- CuBC4N4 in P-43m, [001] axis strained uniaxially by -3%: r2SCAN+D4 V/N 15.4 Å^3/atom
- CsRbSe in P4/nmm: r²SCAN frequency of the lowest Γ-point optical mode (negative values denote imaginary frequencies) 32.74 cm-1
- BaAl2O4 in Ama2, biaxially strained by +2% in the (001) plane, cell otherwise fixed: HSE06+BSE BSE refractive index at 589 nm 1.789 [expt.: unstrained BaAl2O4 (P63): refractive index 1.683 (at 589 nm)]
- In2O3 in Pnma: r²SCAN frequency of the highest optical mode at Γ in the computed cell 620.4 cm-1
- ScGaAlN3 in P-3m1: r2SCAN+SOC hole effective mass (harmonic mean over directions) 0.633 m0
- ordered BeS0.8Te0.2 in I-4m2: DFT-LDA K_0 92 GPa
- 15R-ZnS in R3m, +1.2% uniaxial strain along [11-20]: r²SCAN V/N 19.7 Å^3/atom [expt.: unstrained ZnS (15-layer polytype, R3m): volume 19.85 Å³/atom (diffraction)]
- MnCo4Al2In in Pmmm: SevenNet-l3i5 (machine-learned potential) heat of formation -0.24 eV/atom
- MgYPd4 in F-43m: HSE V/N 17.8 Å^3/atom
- Ru2PdPtO8 in Immm: DFT-LDA heat of formation -1.16 eV/atom
- zinc-blende CdTe in F-43m: r2SCAN0 calculated band gap 2.37 eV [expt.: band gap 1.45 eV (298 K)]
- LiAgZnSiSe3Te in P1: HSE calculated minimum vertical band gap 1.877 eV